Calculated properties

HSE06@PBE predicts that BaCaZr₂O₆ in I4̄2m has a calculated smallest valence-to-conduction band gap at the same k-point of 5.527 eV. GFN1-xTB (tight binding) gives W₃MoS₄Se₄ in Pmm2 (-1% biaxial strain in the (010) plane) a calculated smallest valence-to-conduction band gap at the same k-point of 1.432 eV. HSE06@PBE gives Ga₈Se₇S in Cm (+1.5% shear strain between [100] and [010]) a calculated smallest valence-to-conduction band gap at the same k-point of 1.570 eV. LDA (VWN) gives Hf₃S₄Se₂ in P3̄m1 (P-3m1 order with 33% unlike pairs) a calculated smallest valence-to-conduction band gap at the same k-point of 1.183 eV. B3LYP predicts that SiGe in Imm2 has a calculated smallest valence-to-conduction band gap at the same k-point of 1.745 eV. DFT (PBEsol) predicts that cubic calcium titanium oxide in Pm3̄m (+1% biaxial strain in the (001) plane) has a calculated smallest valence-to-conduction band gap at the same k-point of 2.248 eV. Experimentally, unstrained CaTiO3 (orthorhombic perovskite, Pnma) has a smallest direct gap of 3.5 eV (Gamma-Gamma, approximate). PBE0@PBE predicts that Ga₂AlSb₃ in Imm2 (at 1.5 GPa) has a calculated smallest valence-to-conduction band gap at the same k-point of 1.644 eV. HSE06@PBE predicts that SiGeN2O in Cc (-1% uniaxial strain along [100]) has a calculated smallest valence-to-conduction band gap at the same k-point of 5.284 eV. HSE06@PBE gives Zn₂SnGeO₆ in R3 a calculated smallest valence-to-conduction band gap at the same k-point of 3.245 eV. HSE06@PBE predicts that Ga₂AlBN₄ in Cm has a calculated smallest valence-to-conduction band gap at the same k-point of 4.137 eV. r²SCANh gives TaVO₅ in P2₁/m (at 20 GPa) a calculated smallest valence-to-conduction band gap at the same k-point of 3.011 eV. DFT (PBEsol) predicts that GaAl₂AsSb₂ in Pm (+0.75% shear strain between [010] and [100]) has a calculated smallest valence-to-conduction band gap at the same k-point of 0.333 eV. GW (G0W0 from PBE) predicts that 4H-carborundum (-3% uniaxial strain along [0001], other dimensions held) has a calculated smallest valence-to-conduction band gap at the same k-point of 4.355 eV. In the lab, unstrained SiC (cubic, F-43m) shows a smallest direct gap of 6.0 eV (300 K). LAK gives cubic Y2O3 in Ia-3 (-3% biaxial strain in the (001) plane) a calculated smallest valence-to-conduction band gap at the same k-point of 4.886 eV. Measurements on unstrained Y2O3 (Ia-3) find a band gap of 5.6 eV (approximate). HSE06 hybrid DFT predicts that H-lanthanum orthoborate (-2% uniaxial strain along [001]) has a calculated smallest valence-to-conduction band gap at the same k-point of 6.478 eV. GW (G0W0 from PBE) gives BN (boron nitride) in P6₃/mmc a calculated smallest valence-to-conduction band gap at the same k-point of 5.264 eV. In experiments on BN (hexagonal layered, P63/mmc), the smallest direct gap is 6.36 eV (film, 300 K, photocurrent excitation spectroscopy). DFT (PBE) predicts that CdZn₅O₆ in Cm (-3% biaxial strain in the (010) plane) has a calculated smallest valence-to-conduction band gap at the same k-point of 0.457 eV. HSE06@PBE predicts that Ga₂B₃P₅ in Imm2 (+2.4% uniaxial strain along [001], other dimensions held) has a calculated smallest valence-to-conduction band gap at the same k-point of 1.582 eV. mBJ gives defect chalcopyrite HgAl2Se4 in I-4 a calculated smallest valence-to-conduction band gap at the same k-point of 2.355 eV. HSE06 hybrid DFT gives α-Zn3P2 in P42/nmc a calculated smallest valence-to-conduction band gap at the same k-point of 1.165 eV. Experiment gives it a band gap of 1.5 eV (tetragonal, direct). B3PW91 gives wurtzite cadmium(II) selenide in P6₃mc a calculated smallest valence-to-conduction band gap at the same k-point of 1.793 eV. In the lab, it shows a band gap of 1.74 eV (300 K). vdW-DF-C09 predicts that Ta₃NbO₁₀ in Pm (+1.6% biaxial strain in the (001) plane) has a calculated smallest valence-to-conduction band gap at the same k-point of 2.724 eV. HSE06@PBE gives MgHgS₂ in R3m (-1.2% biaxial strain in the (0001) plane) a calculated smallest valence-to-conduction band gap at the same k-point of 1.746 eV. WC gives Mo₄SeTe₇ in Pm (+3% biaxial strain in the (001) plane) a calculated smallest valence-to-conduction band gap at the same k-point of 0.719 eV.